Calculated properties

1. tetragonal CdNiOS (P4/nmm): PBEsol bulk elastic modulus 90 GPa
2. orthorhombic In2SnTeO8 (Cmmm): SCAN+rVV10 volume 12 Å3/atom
3. rhombohedral AuGaS2 (R-3m): r2SCAN formation energy -0.5 eV per atom
4. tetragonal MnRe3Ga4Si4 (I4mm), +3% [110] uniaxial strain, lateral dimensions fixed: revPBE0 calculated band gap 1.7 eV
5. tetragonal Pb2VO4 (I4/mmm): PBEsol+DMFT maximum PM-phase persistent d-shell moment 0.707 μ_B, maximum short-time (τ = 0) d-shell moment 1.594 μ_B, effective mass enhancement 2.112
6. Y3Mg2In (P4/mmm), on the lattice of Y3Ag2In: r2SCAN ρab (phonon-limited, 300 K) 46.41 μΩ cm, phonon-limited electrical resistivity ρc at 300 K 57.86 μΩ cm, electron-phonon interaction constant lambda 0.377, mean free path of electrons at 300 K 3.601 nm
7. tetragonal Mo4Ru (I4/m): HISS DOS near EF (about ±0.2 eV) 0.680 states/eV per atom
8. NiAs-type niobium monosulfide, biaxially strained by -3% in the (10-10) plane: vdW-DF3-opt1 DOS near EF (about ±0.2 eV) 0.599 states/eV per atom, average electron speed at the Fermi level 5.526 10⁵ m/s, ΔE vs. the undeformed cell 26.47 meV/atom, avg. in-plane stress (+ = tension) -9.812 GPa
9. trigonal Sr3Ti2ZrO9 (P-3m1): HSE03 calculated band gap 3.4 eV
10. trigonal silver dicyanamide (AgC2N3), +3% strain applied along the [1-100] axis: LC-ωPBE+SOC calculated band gap 9.6 eV
11. L12 NiAu3: MACE-MPA-0 (machine-learned potential) formation energy 0.1 eV per atom
12. orthorhombic ZrPbO4 (Cmmm), cell parameters taken from ZrSnO4: RS-DDH calculated band gap 3.3 eV
13. rhombohedral Pb2SnI6 (R-3m): r²SCAN+rVV10 (remark: doubtful) harmonic mean of the directional hole effective masses 1.986 m_e
14. zinc-blende indium(III) phosphide: AK13 calculated smallest direct gap 1.700 eV [lab value: band gap = 1.34 eV (zincblende, 300 K)]
15. tetragonal ZnPdCuSn (I-4m2): PBEsol elastic stiffness c13 101.5 GPa, elastic stiffness c33 181.3 GPa, elastic stiffness c44 41.97 GPa, Drude plasma energy ħω_p averaged over directions 5.994 eV, in-plane Drude plasma frequency 6.642 eV, c-axis unscreened plasma energy 4.423 eV
16. monoclinic AuAsO4 (C2/c): N12-SX calculated band gap 3.9 eV
17. Sr3PdAs4 (Immm), -1.2% biaxial strain in the (001) plane: HSE12s ΔE vs. the undeformed cell 2.469 meV/atom, avg. in-plane stress (+ = tension) -1.224 GPa
18. trigonal Ca2Au2AsBi (P3m1): HSE06 calculated band gap 0.0 eV
19. SrPdH4 (Immm): HSE06 formation energy -0.5 eV per atom
20. Hf2BiN (P63/mmc): r2SCAN (remark: without LO-TO splitting) ω_max(Γ) 459 cm-1
21. trigonal TiO2 (titania) (P3221): HSE06+BSE EB of the lowest-lying direct exciton 1.207 eV, lowest dipole-allowed exciton energy 3.937 eV, refractive index at 589 nm including excitonic effects 2.047 [lab value: TiO2 (P42/mnm): exciton binding = 0.004 eV (by wavelength-modulated optical absorption, on a single crystal); TiO2 (anatase, I41/amd): refractive index = 2.55 (visible)]
22. hexagonal Zr3C2As (P63/mmc): PBEsol bulk elastic modulus 190 GPa
23. CsC (P-62m): r²SCAN+D4 lowest Γ-point phonon frequency excluding acoustic modes (imaginary reported as negative) -49.78 cm-1, average high-frequency dielectric constant 2.954, static refractive index n(0) averaged over directions 1.719, birefringence Δn (ne − no) 0.070
24. orthorhombic Ag2GeS2Te (Cmc21): PET-MAD-S 1.6 (machine-learned potential) (remark: without LO-TO splitting) ω_max(Γ) 377 cm-1
25. trigonal InGeGaTe3 (P3m1): SevenNet-0 (machine-learned potential) formation energy -0.2 eV per atom
26. rhombohedral TaSi3C4 (R3m): HSE06 DOS near EF (about ±0.2 eV) 0.255 states/eV per atom
27. tetragonal MgLaAl2 (P4/mmm): optB88-vdW (remark: doubtful) average electron speed at the Fermi level 5.154 10⁵ m/s
28. orthorhombic SrO2 (strontium peroxide) (Cmcm), -3% strain applied along the [100] axis: LDA lowest Γ-point phonon frequency excluding acoustic modes (imaginary reported as negative) 103.4 cm-1, average high-frequency dielectric constant 2.924, static refractive index n(0) averaged over directions 1.710
29. 2H-copper(I) aluminate: r2SCAN lowest Γ-point phonon frequency excluding acoustic modes (imaginary reported as negative) 76.78 cm-1, average lattice thermal conductivity at 300 K 64.83 W/mK, in-plane (⊥ c) lattice thermal conductivity at 300 K 57.24 W/mK, lattice thermal conductivity parallel to c (300 K) 80.02 W/mK, lattice thermal conductivity (κxx + κyy + κzz)/3 at 300 K with one isotope per element 65.82 W/mK [lab value: CuAlO2 (delafossite, R-3m): thermal conductivity = 3.5 W/(m K) (298 K), thermal conductivity = 3.5 W/(m K) (298 K, bulk material)]
30. monoclinic CdZrGeO5 (C2/c): r2SCAN conduction-band effective mass 0.44 m_e
31. tetragonal Hf2RhAu3 (P4mm), -0.5% strain applied along the [110] axis: HISS DOS near EF (about ±0.2 eV) 0.325 states/eV per atom, ΔE vs. the undeformed cell 0.376 meV/atom, stress along the uniaxial loading direction (positive for tension) -1.412 GPa
32. rhombohedral Zr3CN (R32): SevenNet-0 (machine-learned potential) bulk elastic modulus 182 GPa